Simulation summary

## 3R-WS2
rev-vdW-DF2 results
average volume per atom: 18.0 Å3/atom
observed: volume = 17.74 Å³/atom (diffraction)

## Ba4Al6O12Se (space group I-43m)
HSE06 results
calculated minimum direct band gap: 3.997 eV

## K2ZrTaO6 (space group Fm-3m), +1.5% biaxial strain in the (001) plane
TM results
calculated band-gap energy: 0.00 eV

## In4Al2P3As3 (space group P3m1)
PBEsol results
average volume per atom: 25.0 Å3/atom

## α-Ti (space group P63/mmc)
MEAM (force field) results
average volume per atom: 17.4 Å3/atom
observed: volume = 17.66 Å³/atom (diffraction)

## BaSrCrSnO6 (space group F-43m), +3% (001) biaxial strain, out-of-plane dimension fixed
MS0 results
calculated band-gap energy: 0.00 eV

## MnGeSe4 (space group C2/m)
MS0 results
remark: doubtful: it includes the strain energy of another functional's geometry
E_form: -0.36 eV per atom

## YGa2Sb (space group P4/mmm)
PBEsol results
remark: doubtful
Fermi-surface average of v_F: 7.002 10⁵ m/s

## Co7PdNi2 (space group P3m1)
SevenNet-l3i5 (machine-learned potential) results
E_form: 0.01 eV per atom

## WMo3S7Te (space group P3m1)
HSE06+D3(BJ) results
calculated minimum direct band gap: 1.458 eV

## La2CuAu3Sn4 (space group P-4m2)
WC results
density of states within about 0.2 eV of the Fermi energy: 0.398 states/eV per atom

## Tl2PbBr4 (space group C2/m), -3.6% [100] uniaxial strain, lateral dimensions fixed
HSE06 results
calculated minimum direct band gap: 2.829 eV
E(ε) − E(0): 1.408 meV per atom
σ_uniaxial (tensile > 0): -0.387 GPa

## Sn2Pb2SSe3 (space group P3m1), at 4.5 GPa
HSE06 results
calculated band-gap energy: 0.84 eV

## Ti5Cu7 (space group P-3m1)
EAM (force field) results
polycrystalline shear modulus in the Voigt-Reuss-Hill approximation: 37.83 GPa
modulus of elasticity (Hill average): 102.4 GPa
elastic stiffness c11: 186.1 GPa
elastic stiffness c12: 86.37 GPa
elastic stiffness c13: 80.27 GPa
elastic stiffness c33: 182.1 GPa

## pre-perovskite PbTiO3 (space group I4/m), at p = 20 GPa
r2SCAN results
average volume per atom: 12.2 Å3/atom
observed: PbTiO3 (I4/m) at ambient pressure: volume = 14.65 Å³/atom (293 K, diffraction)

## SnGe4Si7 (space group Cm)
PBEsol results
shortest Si–X distance (X in the first shell): 2.337 angstrom
longest center-to-vertex distance in the Si coordination polyhedron: 2.554 angstrom

## Fe3Pt2Ni5 (space group P3m1)
MACE-MPA-0 (machine-learned potential) results
elastic stiffness c44: 53.23 GPa
VRH Poisson's ratio: 0.346
longitudinal acoustic velocity (polycrystalline average): 4.989 km/s
S-wave velocity of the polycrystalline material: 2.421 km/s
elastic Debye temperature θ_D: 347.9 K

## Ba2CdSe2F2 (space group P-4m2)
PBEsol results
reciprocal of the direction-averaged inverse hole effective mass: 0.762 m0
polycrystalline shear modulus in the Voigt-Reuss-Hill approximation: 24.84 GPa
modulus of elasticity (Hill average): 63.94 GPa
elastic stiffness c11: 93.77 GPa
elastic stiffness c12: 25.60 GPa

## alpha-B2O3 (space group P3121), -3% uniaxial strain along [0001]
MACE-MPA-0 (machine-learned potential) results
average volume per atom: 9.9 Å3/atom
observed: unstrained B2O3 (P3121): volume = 9.05 Å³/atom (diffraction)

## MnCo3Fe2Ni2 (space group P-4m2)
MS-B86bl results
remark: not the ground state; doubtful: it includes the strain energy of another functional's geometry
E_form: -0.01 eV per atom

## Zn2Si2PSb2As (space group C2), +4.5% (001) biaxial strain, out-of-plane dimension fixed
r2SCANh results
calculated minimum direct band gap: 0.816 eV

## Ta4Si3P (space group R-3m)
PET-MAD-S 1.6 (machine-learned potential) results
bulk modulus B_0: 160 GPa

## Al3B5N5Sb3 (space group P3m1)
r2SCAN+rVV10 results
density of states within about 0.4 eV of the Fermi energy: 0.330 states/eV per atom

## Ta2Nb3Hg (space group Cmmm)
MACE-MPA-0 (machine-learned potential) results
lowest ω_opt(Γ) (< 0 if imaginary): 60.34 cm⁻¹

## Nb2RuIrO8 (space group Imm2), +1.5% (001) biaxial strain, out-of-plane dimension fixed
TPSS results
density of states within about 0.4 eV of the Fermi energy: 0.248 states/eV per atom
spin polarization near E_F: -32.14 %
maximum local spin moment: 0.645 μ_B

## MnFe2Al4 (space group R-3m)
r2SCAN results
average volume per atom: 13.6 Å3/atom

## MnTiCl6 (space group R-3)
PBEsol results
maximum local spin moment: 4.268 μ_B
median optical transition energy E_med: 2.966 eV

## A15 Cr3Rh, (001) plane strained biaxially by -0.5%
r2SCAN results
average volume per atom: 12.0 Å3/atom

## MnPd4 (space group P-1), uniaxial strain ∥ [010]: +0.5%
r2SCAN results
density of states within about 0.4 eV of the Fermi energy: 0.975 states/eV per atom
maximum local spin moment: 4.189 μ_B
E(ε) − E(0): 0.207 meV per atom
σ_uniaxial (tensile > 0): 0.755 GPa

## LaMnTiPb2 (space group I-4m2)
PBEsol results
remark: not the ground state; doubtful
magnetization M: 0.42 Bohr magnetons per atom

## NbSnPtTe6 (space group R3)
v2-sregTM results
remark: doubtful
density of states within about 0.2 eV of the Fermi energy: 0.482 states/eV per atom

## Fe2AlB2 MAB phase, +3.6% [100] uniaxial strain, lateral dimensions fixed
PBEsol results
magnetization M: 0.48 Bohr magnetons per atom
observed: unstrained Fe2AlB2 (orthorhombic Fe2AlB2 type, Cmmm): saturation moment per atom = 0.5 μB (powder, SQUID magnetometry)